Pt2RhSc in P4/mmm, ε_[100] = +2%, uniaxial | HSE06 (remark: without LO-TO splitting) | ω_max(Γ) 243 cm^-1
H6KLiRbRh in P3m1 | PBEsol | volume 14 Å³ per atom
SrAgSi3 in I4mm | AM05 | density of states N(E) averaged over approximately EF ± 0.2 eV 0.235 states/eV per atom
Br4Fr2IP in I4mm | DD-r2SCANH | theoretical bandgap 4.2 eV
Te in P3121, at 1.5 GPa | r2SCAN | second-order elastic constant C33 80.55 GPa | second-order elastic constant C44 37.57 GPa | Voigt-Reuss-Hill Poisson ratio ν_VRH 0.242 | isotropic aggregate VP 2.939 km/s | transverse sound velocity vt of the polycrystalline aggregate 1.713 km/s | Debye temperature (elastic) 175.7 K [observed: Te (P3121) at ambient pressure: Debye temperature = 153 K (low-temperature value); Te (P3221) at ambient pressure: transverse speed of sound = 1.41 km/s (polycrystal, 98% dense, ultrasonic pulse-echo); Te (hexagonal, P3121) at ambient pressure: Poisson's ratio = 0.33, longitudinal speed of sound = 2610 m/s, or 2.61 km/s (293 K); Te (trigonal, P3121) at ambient pressure: C33 = 70.8 GPa (single crystal, 298 K), C44 = 31.4 GPa (single crystal)]
Al2NiPt in I-4m2 | SevenNet-l3i5 (machine-learned potential) | lowest optical phonon frequency at Γ (imaginary shown as negative) 107.8 cm^-1
AgCsCu3K3 in Pmm2 | r2SCAN | mass density 3.257 g cm⁻³ | average nearest-neighbor distance 2.892 Å | length of lattice vector a 4.586 Å | cell parameter along the b axis 5.023 Å | average distance from Cs to its 2 nearest neighbors 3.423 Å | average distance from K to its 2 nearest neighbors 3.297 Å
CGaTa2 MAX phase, ε_[1-100] = +1.2%, uniaxial | HSE06 | theoretical bandgap 0.0 eV
NNaSn in P63mc | HSE06+D3(BJ) | theoretical Eg^dir 2.311 eV
Cu4Si2Zr3 in P-62m | optB88-vdW | volume 16 Å³ per atom [observed: volume = 15.55 Å³/atom (diffraction)]
Hf2IrPd in Fm-3m | PBEsol | density of states N(E) averaged over approximately EF ± 0.2 eV 0.768 states/eV per atom | ⟨vF⟩ 4.922 10⁵ m/s | ħω_p (directional average) 5.507 eV | orientationally averaged ρλ figure of merit 8.485 10⁻¹⁶ Ω m²
GaAl5N3As3 in P3m1 | LAK | theoretical bandgap 0.0 eV
trigonal CTi2 in R-3m | HSE06 | density of states N(E) averaged over approximately EF ± 0.2 eV 0.506 states/eV per atom | ⟨vF⟩ 3.704 10⁵ m/s
PbZn5 in R32 | PBEsol | enthalpy of formation 0.2 eV atom⁻¹
CaMg5P4 in P-3m1, +2.4% biaxial strain in the (0001) plane | r2SCAN | volume 21 Å³ per atom
wurtzite InP in P63mc, ε_[11-20] = -2.4%, uniaxial | HSE06 (remark: without LO-TO splitting) | ω_max(Γ) 339 cm^-1 [observed: InP (F-43m): highest zone-centre phonon = 304 cm⁻¹ (at room temperature, by Raman scattering, on a single crystal)]